1. Cu2Au7Al2 [C2/m]: DFT (r2SCAN) N_3d(E_F) of Cu in states/(eV·Cu atom) 0.098, N_5d(E_F) of Au in states/(eV·Au atom) 0.088, N_3p(E_F) of Al in states/(eV·Al atom) 0.40
2. YIr2PdB [P4/mmm]: DFT (r2SCAN) number of electrons in occupied 2p states per B atom 2.6, B 2p-band center vs. E_F (occupied states) -5.16 eV
3. Sc2NiAl4Ge2 [I4/mmm]: DFT (r2SCAN) elastic constant C11 195 GPa, elastic constant C12 51.1 GPa, elastic constant C13 57.2 GPa, elastic constant C33 220 GPa, elastic constant C44 57.9 GPa, elastic constant C66 68.4 GPa
4. SrCa3O4 [Pm-3m]: r2SCAN+SOC VB split-off energy 0.10 eV, valence-band spin splitting Δ_v 0.00 meV, valence-band spin-splitting strength α_v 0.00 eV Å, conduction-band split-off energy 0.004 eV, conduction-band spin splitting Δ_c 0.00 meV
5. BSeF [Pm]: r2SCAN+rVV10 atomic volume 15.2 Å³ per atom
6. MnF3 [Pbam]: hybrid DFT (HSE06) calculated energy gap 1.76 eV
7. Zr8MoSn2 [Immm]: DFT (r2SCAN) N(E_F) 0.95 per eV per atom
8. fcc RhH: DFT (r2SCAN) Drude plasma frequency 7.26 eV, √⟨v_F²⟩ 5.82 ×10⁵ m/s, ρ_0 × λ 5.67 ×10⁻¹⁶ Ω m², transport spin polarization P_t -17 %
9. WO3 [Pnma]: r2SCAN+SOC valence-band spin splitting Δ_v 0.00 meV, valence-band spin-splitting strength α_v 0.00 eV Å, conduction-band spin splitting Δ_c 0.00 meV, coefficient α of the linear-in-k spin splitting in the conduction band 0.00 eV Å
10. apatite-type Sr5(PO4)3Br: DFT (r2SCAN) atomic volume 14.8 Å³ per atom [measured: volume = 14.79 Å³/atom (293 K, diffraction)]
11. Mg2ZnMoO6 [R3]: DFT (r2SCAN) average Bader volume of Mg 4.7 Å3, average Bader volume of Zn 10.6 Å3, average Bader volume of Mo 8.7 Å3, average Bader volume of O 13.4 Å3
12. C8H5Cl2NO [P21/c]: r2SCAN+rVV10 effective mass of electrons at an angle of 2° to the crystallographic c axis 1.1 m₀, b-axis electron effective mass 1.9 m₀, effective electron mass at 2° to the a* axis 4.9 m₀
13. NbCoB3 [Cmcm]: DFT (r2SCAN) (remark: metallic, and in good metals electrons carry most of the heat) Pugh's ratio B/G 1.43, longitudinal wave velocity 9.07 km s⁻¹, transverse wave speed c_T 5.45 km s⁻¹, mean sound velocity v_m 6.03 km s⁻¹, Debye temperature θ_D 874 K, glass limit of κ_lat 2.6 W m⁻¹ K⁻¹
14. Y2NBrCl [P3m1]: r2SCAN+rVV10 enthalpy of formation -2.16 eV atom⁻¹
15. Zn2MnO4 [P4322]: r2SCAN+U atomic volume 10.3 Å³ per atom
16. ScNbCo2Bi2 [Pmn21]: DFT (r2SCAN) average Bader volume of Sc 11.6 Å3, average Bader volume of Nb 16.1 Å3, average Bader volume of Co 16.0 Å3, average Bader volume of Bi 27.1 Å3